Computed values

NbPd$_{6}$Zn (space group P4/mmm) by r2SCAN => unscreened plasma frequency 3.4 eV, RMS Fermi speed 0.42 ×10⁶ m/s, N(E$_{F}$) for both spins 0.39 per eV per atom, λ 0.20, λ$_{tr}$ 0.20, phonon energy at 50% of the integrated transport EPC strength λ$_{tr}$ 15 meV
Bi3Se4 (space group R-3m) by PBEsol + SOC => unscreened plasma frequency 3.0 eV, RMS Fermi speed 0.51 ×10⁶ m/s, ω$_{log}$ 8.6 meV, λ-weighted rms phonon frequency √⟨ω²⟩ 11 meV, product λ⟨ω²⟩ of electron-phonon coupling strength and mean-square phonon energy 85 meV², phonon energy at 50% of the integrated e-ph coupling strength λ 12 meV
LaAu$_{2}$ (space group P6/mmm) by r2SCAN => unscreened plasma frequency 5.0 eV, RMS Fermi speed 0.58 ×10⁶ m/s, N(E$_{F}$) for both spins 0.70 per eV per atom, λ 0.65, λ$_{tr}$ 0.69, phonon energy at 50% of the integrated transport EPC strength λ$_{tr}$ 5.6 meV
RhCu8 (space group I4/mmm) by r2SCAN => plasma energy ħω_p along a 6.0 eV, ħω_p,c 5.7 eV
NbGa$_{2}$Al (space group I$\bar{4}$m2) by r2SCAN => plasma energy ħω_p along a 2.1 eV, ħω_p,c 1.9 eV
Ba4RhAgZn2 (space group P-6m2) by r2SCAN => plasma energy ħω_p along a 2.3 eV, ħω_p,c 2.3 eV
NdIrSi$_{3}$ (space group I4mm) by r2SCAN => plasma energy ħω_p along a 4.2 eV, ħω_p,c 3.9 eV
SmNiSi$_{2}$ (space group Cmcm) by r2SCAN => plasma energy ħω_p along a 5.0 eV, ħω_p,b 3.8 eV, ħω_p,c 5.3 eV
Ca$_{3}$Zn$_{3}$Al (space group Cmcm) by r2SCAN => plasma energy ħω_p along a 4.4 eV, ħω_p,b 2.3 eV, ħω_p,c 3.5 eV
TaRh$_{3}$Al$_{2}$ (space group P4/mmm) by PBEsol + SOC => plasma energy ħω_p along a 5.3 eV, ħω_p,c 5.2 eV
Zr$_{2}$PdCu$_{3}$In$_{2}$ (space group P$\bar{4}$m2) by r2SCAN => plasma energy ħω_p along a 4.0 eV, ħω_p,c 4.0 eV
Mg$_{4}$RhPtSi$_{2}$ (space group P$\bar{6}$m2) by PBEsol + SOC => unscreened plasma frequency 4.8 eV, RMS Fermi speed 0.91 ×10⁶ m/s, N(E$_{F}$) for both spins 0.17 per eV per atom, λ 0.17, λ$_{tr}$ 0.17, phonon energy at 50% of the integrated transport EPC strength λ$_{tr}$ 20 meV
HoB$_{2}$ (space group P6/mmm) by r2SCAN => plasma energy ħω_p along a 5.6 eV, ħω_p,c 5.1 eV
SrAl$_{4}$ (space group I4/mmm) by r2SCAN => plasma energy ħω_p along a 5.1 eV, ħω_p,c 2.4 eV
TbRuSi (space group Pnma) by r2SCAN => plasma energy ħω_p along a 2.0 eV, ħω_p,b 3.4 eV, ħω_p,c 3.0 eV
HfZnGaAl (space group Pmmm) by PBEsol + SOC => unscreened plasma frequency 5.9 eV, RMS Fermi speed 0.93 ×10⁶ m/s, N(E$_{F}$) for both spins 0.24 per eV per atom, λ 0.21, λ$_{tr}$ 0.23, phonon energy at 50% of the integrated transport EPC strength λ$_{tr}$ 16 meV
WCoP$_{2}$ (space group P6$_{3}$/mmc) by PBEsol + SOC => unscreened plasma frequency 4.4 eV, RMS Fermi speed 0.45 ×10⁶ m/s, ω$_{log}$ 21 meV, λ-weighted rms phonon frequency √⟨ω²⟩ 28 meV, product λ⟨ω²⟩ of electron-phonon coupling strength and mean-square phonon energy 340 meV², phonon energy at 50% of the integrated e-ph coupling strength λ 18 meV
Sc$_{3}$Sb$_{2}$Te (space group P6$_{3}$/mmc) by PBEsol + SOC => plasma energy ħω_p along a 3.4 eV, ħω_p,c 1.2 eV
Co$_{3}$Pt$_{5}$ (space group P4/mmm) by PBEsol => majority-spin plasma energy 5.3 eV, density of states at the Fermi energy in the majority spin channel 0.20 per eV per atom, electron-phonon coupling strength in the majority-spin channel 0.14, transport EPC parameter in the majority spin channel 0.13, Drude plasma energy ħω_p in the minority-spin channel 4.0 eV, minority-spin DOS at E$_{F}$ 0.65 per eV per atom
SrAg$_{5}$ (space group P6/mmm) by r2SCAN => unscreened plasma frequency 6.5 eV, RMS Fermi speed 0.99 ×10⁶ m/s, ω$_{log}$ 8.5 meV, λ-weighted rms phonon frequency √⟨ω²⟩ 10 meV, product λ⟨ω²⟩ of electron-phonon coupling strength and mean-square phonon energy 30 meV², phonon energy at 50% of the integrated e-ph coupling strength λ 8.1 meV
ZrMoN (space group P4/nmm) by r2SCAN => unscreened plasma frequency 5.0 eV, RMS Fermi speed 0.55 ×10⁶ m/s, N(E$_{F}$) for both spins 0.42 per eV per atom, λ 0.47, λ$_{tr}$ 0.49, phonon energy at 50% of the integrated transport EPC strength λ$_{tr}$ 27 meV
rock-salt InTe by r2SCAN => unscreened plasma frequency 6.6 eV, RMS Fermi speed 1.08 ×10⁶ m/s, N(E$_{F}$) for both spins 0.44 per eV per atom, λ 0.79, λ$_{tr}$ 0.91, phonon energy at 50% of the integrated transport EPC strength λ$_{tr}$ 9.2 meV; vs experiment: electron–phonon coupling constant = 0.63 (cubic rocksalt, by McMillan's formula, specific heat with McMillan formula)
Mg2Ru5B4 (space group Pbam) by PBEsol => plasma energy ħω_p along a 2.4 eV, ħω_p,b 3.0 eV, ħω_p,c 3.9 eV
CsCl-type YRh by r2SCAN => unscreened plasma frequency 4.6 eV, RMS Fermi speed 0.59 ×10⁶ m/s, ω$_{log}$ 11 meV, λ-weighted rms phonon frequency √⟨ω²⟩ 15 meV, product λ⟨ω²⟩ of electron-phonon coupling strength and mean-square phonon energy 23 meV², phonon energy at 50% of the integrated e-ph coupling strength λ 12 meV